Computed values

r2SCAN meta-GGA predicts that CdMnS2 (P3m1) has an E_form of -0.95 eV per atom. r2SCAN meta-GGA predicts that NbNiRh2 (R-3m) has an E_form of -0.47 eV per atom. r2SCAN meta-GGA predicts that holmium ferrite (Pnma) has an E_form of -2.85 eV per atom. When it is measured, the formation enthalpy is -1364 kJ/mol, or -2.828 eV/atom (298.15 K, solid-state electrochemical cells and DSC). r2SCAN+rVV10 gives diphosphorus pentaselenide (Fdd2) an E_form of 0.00 eV per atom. r2SCAN meta-GGA predicts that B4 Ta2 Ti1 (Immm) has an E_form of -0.97 eV per atom. r2SCAN meta-GGA predicts that Ge1 Ni2 P1 (Pbcm) has an E_form of -0.36 eV per atom. r2SCAN+U predicts that α-distrontium divanadate (P-1) has an E_form of -2.94 eV per atom. r2SCAN+U predicts that F7 V2 (C2/c) has an E_form of -3.07 eV per atom.